Q: What does EAM (force field) give for the (100) surface of Ti3Ta (Imm2) (7.0 Å film)?
A: The surface energy γ is 1.68 J m-2.

Experiment gives bulk CsPbCl2Br (alloy, Pnma) a band gap of 2.88 eV.
Task: estimate the HSE result for the (100) face of CsPbCl₂Br (P4/mbm) (7.7 Å film).
Answer: calculated band gap 3.63 eV

Task: estimate the DSH result for a neutral Y-on-In antisite (site 1 of 2) in YSc3In2N6 (P3m1) (48-atom cell).
Answer: calculated largest energy gap near the Fermi level 1.810 eV and calculated energy gap between occupied and unoccupied states 1.810 eV

Q: What does HSE06+D3(BJ) give for Hf3SnS8 (P2/m)?
A: The calculated smallest direct gap is 2.092 eV and the harmonic mean of the directional hole effective masses is 0.950 m0.

Q: What does DFT-LDA give for a neutral C monovacancy (V_C) (site 3 of 5) in MgC₅P₂H₁₆O₉Cl₂ (P-1) (70-atom cell, from the pure elements) (remark: doubtful: it includes the strain energy of another functional's geometry)?
A: The defect formation energy is 0.79 eV.

Task: estimate the GGA-PBEsol result for a Sb substitutional on Ge (Sb_Ge) (site 1 of 3) in Sr₂AgGa₃Ge₄ (C222) (1 in 12).
Answer: DOS within ~0.4 eV of EF 0.320 states/eV per atom

Task: estimate the GGA-PBEsol result for the (110) face of Fe₅CoNi₄ (P4/mmm) (5.2 Å film) (remark: doubtful).
Answer: DOS spin polarization near EF -69.66 %

Q: What does HSE give for Cr2Rh3 (I4/mmm)?
A: The DOS within ~0.2 eV of EF is 0.621 states/eV per atom.

Task: estimate the r²SCAN result for a neutral In vacancy in Sr2AuIn6 (P-3) (27-atom cell).
Answer: DOS within ~0.4 eV of EF 0.447 states/eV per atom

Task: estimate the PBEsol+DMFT result for Li substituting for Si (site 2 of 3) in Nb5Si3 (Fmmm) (1 in 12).
Answer: largest persistent d-electron local moment in the paramagnet 0.088 Bohr magnetons and largest instantaneous d-electron local moment 1.733 Bohr magnetons

Task: estimate the DFT-LDA result for the (001) face of CsVSe₂ (C2/c) (5.3 Å film).
Answer: maximum spin magnetic moment on a single atom 2.260 Bohr magnetons

Q: What does TM give for the (11-20) surface of RbMgRhCl6 (P312) (9.4 Å film)?
A: The ionisation energy is 6.60 eV.